Zn2CaF6 [Pnma] by r²SCAN => volume 12.3 Å³/atom
InScS3 [Cmc21] by HSE06 => volume 25.2 Å³/atom
Ti5ZrMg4O16 [Cm] by r²SCANh => volume 11.1 Å³/atom
Ta2Bi2CaO9 [Cmc21] by r²SCAN => volume 13.4 Å³/atom; vs observed: volume = 13.21 Å³/atom (diffraction)
Ti4CaSr3O12 [C2] by r²SCAN => volume 11.8 Å³/atom
La8InBi5 [I-4] by r²SCAN => volume 34.8 Å³/atom
ZnMg2LaP3 [P63/mmc] by r²SCAN => volume 22.7 Å³/atom
Li3SbS4 [Pmn21] by r²SCAN+rVV10 => volume 21.6 Å³/atom
AgCs [R-3m] by r²SCAN => volume 53.1 Å³/atom
Bi3O2S3 [I4/mmm] by r²SCAN+D4 => volume 20.6 Å³/atom; vs observed: volume = 20.31 Å³/atom (diffraction)
Be15PbSe8S8 [Fmm2] by r²SCANh => volume 16.7 Å³/atom
TaNb4C4 [Cm] by r²SCAN => volume 12.3 Å³/atom
LiAsO3 [C2/c] by r²SCAN+rVV10 => volume 11.3 Å³/atom; vs observed: volume = 11.80 Å³/atom (diffraction)
GaCuHf [P63/mmc] by r²SCAN => volume 16.0 Å³/atom
Rh7In [Fm-3m] by r²SCAN => volume 14.4 Å³/atom
TiHfPb2O6 [I4mm] by HSE06 => volume 13.4 Å³/atom